First-principles data

rhombohedral V₃Mg₃LiO₇ in R3; r2SCAN meta-GGA; V/N 9.2 Å³/atom
orthorhombic GdAsO₃ in Pnma; r2SCAN meta-GGA; V/N 14.4 Å³/atom
orthorhombic Mo₁₃C₁₀ in Imm2, no spin; r2SCAN meta-GGA; V/N 11.1 Å³/atom
monoclinic Ru₂HfCrLa₄O₁₂ in P2₁/c; r2SCAN meta-GGA; V/N 12.8 Å³/atom
Rb2Nb25Sb6Te4I2 in P-4m2; r²SCAN+rVV10; V/N 23.2 Å³/atom
trigonal Sc₂₁CsAs₁₈Te₆ in P3̄1m; r²SCAN+rVV10; V/N 24.3 Å³/atom
hexagonal Gd₂KH₂S₂ in P6₃/mmc; r2SCAN meta-GGA; V/N 20.2 Å³/atom
tetragonal Cu₂NaSbSe₄ in I4̄2m; r²SCAN+rVV10; V/N 24.8 Å³/atom
Sr3LaCu2O8 in Amm2; r2SCAN meta-GGA; V/N 13.0 Å³/atom
triclinic WTa₃₅N₁₈ in P1; r2SCAN meta-GGA; V/N 13.2 Å³/atom
Heusler GaNbRu₂ in Fm3̄m; r2SCAN meta-GGA; V/N 14.6 Å³/atom
weberite-type TaY₃O₇ in C222₁; HSE06 hybrid DFT; V/N 13.3 Å³/atom [expt.: volume = 13.17 Å³/atom (diffraction)]
monoclinic Sc₂Se₂S in C2/m; r2SCAN meta-GGA; V/N 23.2 Å³/atom
rhombohedral Cu₂Fe₁₃Si₄ in R3̄m; r2SCAN meta-GGA; V/N 11.3 Å³/atom
KInS2 in P212121; r²SCAN+rVV10; V/N 27.6 Å³/atom [expt.: KInS2 (C2/c): volume = 27.91 Å³/atom (diffraction)]
trigonal Pt₂Ru in P3̄m1; r2SCAN meta-GGA; V/N 14.7 Å³/atom
hexagonal AuKTe in P6₃/mmc; r2SCAN meta-GGA; V/N 31.4 Å³/atom [expt.: volume = 30.36 Å³/atom (diffraction)]
cubic Ga₅NaO₈ in P4₃32; HSE06 hybrid DFT; V/N 10.3 Å³/atom
orthorhombic Y₆Ge₅Te in Cmcm; r2SCAN meta-GGA; V/N 23.9 Å³/atom
rhombohedral AlCuPt₃Ba₄Si₃ in R3; r2SCAN meta-GGA; V/N 25.2 Å³/atom
cubic AlOsTcNb in F4̄3m; r2SCAN meta-GGA; V/N 14.9 Å³/atom
orthorhombic Al₃YSrO₇ in Cmm2; HSE06 hybrid DFT; V/N 12.9 Å³/atom
orthorhombic Sn₂TeSe in Pmc2₁; r²SCAN+rVV10; V/N 30.0 Å³/atom
orthorhombic ZnV in Cmme, no spin; r2SCAN meta-GGA; V/N 13.5 Å³/atom